Calculated properties

## A15 tantalum, (001)-oriented surface, slab thickness = 3.3 Å
revPBE results
calculated E$_{gap}$: 0.00 eV
measured: bulk Ta (Im-3m): band gap = 0 eV (a metal, no gap)